Task: estimate the DFT-HSE06 result for a neutral vacancy on the nickel sublattice in hexagonal SrNi2Al9 (P6/mmm, hexagonal) (supercell of 24 atoms).
Answer: N(E) within ~0.4 eV of EF 0.270 states/eV per atom

Task: estimate the DFT-HSE06 result for monoclinic Co2Ni3Al5 (C2/m, monoclinic).
Answer: volume per atom 11.5 Å^3/atom

Task: estimate the DFT-HSE06 result for monoclinic BeHg2ZnSeTe3 (Pm, monoclinic).
Answer: computed band gap 1.03 eV

Task: estimate the DFT-PBEsol result for a cadmium-for-indium substitution in rhombohedral ordered PdIn0.75Al0.25 (R3, rhombohedral) (site fraction 1/12) (remark: doubtful).
Answer: substitution energy 0.54 eV

Q: What does DFT-r2SCAN give for a neutral magnesium self-interstitial in rhombohedral Mg3MoO6 (R-3, rhombohedral) (supercell of 40 atoms)?
A: The computed largest Eg near the Fermi energy is 2.515 eV and the computed HOMO-LUMO energy gap ΔEHL is 0.166 eV.

Q: What does HISS give for the orthorhombic BiInS3(001) surface (Pnma, orthorhombic) (6.5-Å-thick slab)?
A: The computed band gap is 3.03 eV.
In experiments on BiInS3 (Pnma), the band gap is 1.3 eV (film, 500 nm, optical absorption).

Q: What does DFT-r2SCAN give for cubic Cs2KNiF6 (Fm-3m, cubic) (remark: doubtful: the run may have ended in a false, metastable or unconverged electronic or spin state)?
A: The lattice parameter a is 8.964 angstrom, the mass per unit volume is 4.404 g/cc, the nearest-neighbor distance averaged over all atoms is 2.234 angstrom and the shortest interatomic distance is 1.914 angstrom.
Experiment gives it a = 8.93 Å (powder).

Q: What does DFT-PBEsol give for SrCa4Au2 (P21/m)?
A: The bulk elastic modulus is 29 GPa.

Q: What does vdW-DF-cx give for the tetragonal NbCoSi(001) surface (P4/nmm, tetragonal) (12.3-Å-thick slab) (remark: doubtful: it includes the strain energy of another functional's geometry)?
A: The surface energy σ is 2.78 J/m².

Task: estimate the DFT-r2SCAN result for a selenium-for-copper substitution in stannite-type Cu2ZnSiTe4 (site fraction 1/10).
Answer: lattice parameter a 5.947 angstrom, c lattice constant 12.21 angstrom and lattice volume change on a per-atom basis 1.587 %

Task: estimate the DFT-HSE06 result for a neutral phosphorus-on-arsenic antisite defect (site 4 of 4) in triclinic In7PAs4Sb2 (P1, triclinic) (relative to the pure elements, supercell of 28 atoms) (remark: doubtful: it includes the strain energy of another functional's geometry).
Answer: ΔEf 0.13 eV

Task: estimate the HSE12s+SOC result for monoclinic In6BiSb2Se3 (C2/m, monoclinic) (remark: doubtful: the cell and its end members may not have kept one structure).
Answer: In2SbSe–In2BiSe mixing energy (P4/mmm endmembers as reference) 0.549 meV atom⁻¹

Q: What does DFT (LDA) give for an antimony-for-arsenic substitution in monoclinic RuAsP (P2/m, monoclinic) (site fraction 1/8) (remark: doubtful: it includes the strain energy of another functional's geometry)?
A: The substitution energy is 0.90 eV.

Q: What does DFT-r2SCAN give for a neutral vacancy on the zinc sublattice (site 2 of 5) in orthorhombic CaYZn10 (Pmmm, orthorhombic) (relative to the pure elements, supercell of 24 atoms)?
A: The ΔEf is 1.05 eV.

Q: What does DFT (LDA) give for Au substituting for Ni in CuNiP (F-43m) (1 in 8) (remark: doubtful: it includes the strain energy of another functional's geometry)?
A: The substitution energy is 1.59 eV.

Q: What does WC give for a cadmium-for-copper substitution in cubic CuSnSb (F-43m, cubic) (site fraction 1/8) (remark: doubtful: it includes the strain energy of another functional's geometry)?
A: The substitution energy is 0.43 eV.

Q: What does DFT-PBEsol give for the orthorhombic Co4PdNi(110) surface (Amm2, orthorhombic) (4.3-Å-thick slab)?
A: The computed band gap is 0.00 eV.

Task: estimate the DFT-PBEsol result for orthorhombic Fe3InPb2 (Cmmm, orthorhombic).
Answer: bulk elastic modulus 90 GPa

Task: estimate the optB86b-vdW result for the rhombohedral VCo2Si3(11-20) surface (R3m, rhombohedral) (7.5-Å-thick slab).
Answer: vacuum work function 4.86 eV

Q: What does v2-sregTM give for tetragonal Sc3Ir2Zn (P4/mmm, tetragonal) (remark: doubtful)?
A: The N(E) within ~0.2 eV of EF is 0.309 states/eV per atom.

Task: estimate the DD-r²SCANH result for tetragonal Tl2PtCl5Br (I4mm, tetragonal).
Answer: computed largest Eg near the Fermi energy 3.710 eV and computed HOMO-LUMO energy gap ΔEHL 3.710 eV

Q: What does BLYP give for the neutral hydrogen interstitial in tetragonal V5GaB2 (I4/mcm, tetragonal) (relative to the pure elements, supercell of 32 atoms) (remark: doubtful: it includes the strain energy of another functional's geometry)?
A: The ΔEf is -0.85 eV.

Task: estimate the DFT (LDA) result for the (100) surface of InAl2As2Sb (I-4m2) (8.5 Å film).
Answer: conduction band minimum below the vacuum level 4.13 eV

Q: What does r²SCAN+rVV10 give for a neutral nickel-on-aluminum antisite defect (site 3 of 9) in trigonal Pt5NiAl9 (P3m1, trigonal) (supercell of 45 atoms)?
A: The N(E) within ~0.4 eV of EF is 0.246 states/eV per atom.